Simulation summary

Q: What does r2SCAN meta-GGA give for cesium lithium zirconium telluride (CsLiZrTe3) [Cmcm, orthorhombic]?
A: The ΔE_f is -1.21 eV per atom.

Q: What does r2SCAN meta-GGA give for Mg3ZnTe4 [I-42m]?
A: The ΔE_f is -0.93 eV per atom.

Task: estimate the r2SCAN+rVV10 result for NaOPS2 [P2_1, monoclinic].
Answer: density 2.12 g/cm3, signed distance to the hull of all other phases (positive above) 42 meV/atom and atomisation energy per atom 3.97 eV per atom

Task: estimate the r2SCAN+rVV10 result for Sr(ClO3)2 [Fdd2].
Answer: density 3.19 g/cm3, signed distance to the hull of all other phases (positive above) 97 meV/atom and atomisation energy per atom 3.33 eV per atom
Experiment gives it a density of 3.15 g/cm³ (orthorhombic, single crystal).

Task: estimate the DFT-LDA result for Hf(TeO3)2 [P3].
Answer: density 6.98 g/cm3

Q: What does HSE06 hybrid DFT give for barium lead fluoride (BaPb2F6) [I4/mmm, tetragonal]?
A: The calculated E_gap is 5.39 eV.

Task: estimate the DFT (PBEsol) result for the Cd-In compound CdIn3 [Pm-3m, cubic].
Answer: logarithmic average phonon frequency ω_log 5.6 meV, intrinsic London penetration depth 27 nm, superconducting coherence length in the clean limit 415 nm, Fermi-surface variation of the superconducting energy gap Δ 30 % and λ⟨ω²⟩ 48 meV²

Task: estimate the a learned potential, on a structure that the potential relaxed and DFT didn't result for F8Hf7O10 [Pc, monoclinic].
Answer: MLIP-relaxed volume (no DFT relaxation) 12.36 Å3/atom, ΔE_f with both energy and relaxation from an ML potential instead of DFT -3.914 eV per atom and MLP-predicted formation energy with respect to competing phases for a structure relaxed by the MLP only, without DFT 50 meV/atom

Q: What does r2SCAN+rVV10 give for lithium tungsten selenide (LiW3Se9) [P1, triclinic]?
A: The ΔE_f is -0.50 eV per atom.

Q: What does r2SCAN+rVV10 give for CsKS2Te [Cmc2_1, orthorhombic] (remark: without LO-TO splitting)?
A: The top zone-centre optical mode is 345 cm^-1.

Task: estimate the derived from r2SCAN and from Eliashberg theory (on PBEsol's linear response) result for rhodium dihydride (RhH2) [Fm-3m, cubic].
Answer: B_c(0 K) 0 mT

Q: What does r2SCAN meta-GGA give for B2Hf2HgTe [P3m1, trigonal] (wavelength: 1064, thickness: 10)?
A: The C* (CIE L*C*h) is 5, the flat-surface absorptance averaged over the solar spectrum is 46 %, the light transmittance τ_v of a layer of thickness 10 nm under daylight illumination is 26 %, the spectral width of the hyperbolic region is 0.00 eV and the 1064 nm reflectivity contrast between light polarizations is 25 points.

Q: What does HSE06 hybrid DFT give for hexagonal InGaO3 [P63/mmc]?
A: The volume is 11.5 Å3/atom.
When it is measured, the volume is 11.42 Å³/atom (diffraction).

Q: What does r2SCAN meta-GGA give for mercury niobium oxide (Hg2Nb4O5) [P4/mmm, tetragonal]?
A: The volume is 15.7 Å3/atom.

Q: What does r2SCAN meta-GGA give for skutterudite CeOs4P12?
A: The largest atomic magnetic moment is 0.56 Bohr magnetons, the spontaneous magnetization is 0.00 T and the energy of the lowest non-ferromagnetic order relative to the ferromagnetic state is -19 meV per magnetic atom.

Task: estimate the r2SCAN meta-GGA result for Re2AlB [Cmcm].
Answer: 58.4 nm reflectivity calculated with time-dependent DFT 36.1 %, 30.4 nm reflectivity calculated with time-dependent DFT 0.54 %, absorption length at 58.4 nm (TDDFT) 6.4 nm and absorption length at 30.4 nm (TDDFT) 41.8 nm